DFT results

Hf3ZrO8 (Pmm2, #25) (+0.8% biaxial strain in the (001) plane) was studied in PET-OMat-S (machine-learned potential), where its volume equals 11 Å³ per atom. NbVC (P3m1, #156) (+3% biaxial strain in the (11-20) plane) was studied in MACE-MPA-0 (machine-learned potential), where its volume equals 13 Å³ per atom. Cs4Au6S5 (P31m, #157) was studied in DFT-PBEsol, where its volume equals 32 Å³ per atom. In the lab, it shows a volume of 32.04 Å³/atom (diffraction). arsenous iodide (R-3, #148) (at 1 GPa) was studied in rev-vdW-DF2, where its volume equals 35 Å³ per atom. Experimentally, AsI3 (R-3) at ambient pressure has a volume of 40.19 Å³/atom (diffraction). Cd5S3SeTe (Imm2, #44) (at 6 GPa) was studied in vdW-DF, where its volume equals 27 Å³ per atom. CuPt-ordered Ga2PAs (+2.25% biaxial strain in the (0001) plane) was studied in PET-MAD-S 1.6 (machine-learned potential), where its volume equals 22 Å³ per atom. Within PET-OMAD-S (machine-learned potential), aluminium antimonide is found to have a volume of 29 Å³ per atom. As measured, it has a volume of 28.86 Å³/atom (diffraction). Within PBE+SOC, B2 MgAg (Pm-3m) (+3% uniaxial strain along [110]) is found to have a volume of 19 Å³ per atom. In experiments on unstrained MgAg (Pm-3m), the volume is 18.00 Å³/atom (diffraction). Gd3CoAu (C2/m, #12) was studied in PBE+U, where its volume equals 25 Å³ per atom. NbCoCu (Imma, #74) (-2.4% uniaxial strain along [001]) was studied in DFT-r2SCAN, where its volume equals 13 Å³ per atom. SnCdZn2O4 (Amm2, #38) was studied in DFT-PBE, where its volume equals 16 Å³ per atom. Within DFT-PBE, Li2AgAl3O6 (C2/m, #12) (-2.4% biaxial strain in the (001) plane) is found to have a volume of 9 Å³ per atom. lithium iodide (P6_3mc, #186) was studied in WC, where its volume equals 32 Å³ per atom. Experiment gives LiI (Fm-3m) a volume of 27.00 Å³/atom (diffraction). Mg3CrO4F (I4/mcm, #140) was studied in PBE+U, where its volume equals 10 Å³ per atom. Sr2HfTiO6 (P4/mmm, #123) (P4/mmm order with 33% unlike pairs) was studied in PET-MAD-S 1.6 (machine-learned potential), where its volume equals 13 Å³ per atom. Within PBE+D3, rhombohedral lanthanum aluminium oxide (at 3 GPa) is found to have a volume of 11 Å³ per atom. In the lab, LaAlO3 (R-3c) at ambient pressure shows a volume of 10.85 Å³/atom (diffraction).